{"compound": "calcium manganese oxide Ca2Mn3O8", "space_group": "C2/m, #12", "method": "hybrid DFT (HSE06)", "remark": "not the ground state", "volume per atom [Å³ per atom]": 11.4, "expt.": "volume 11.53 Å³/atom (diffraction)"}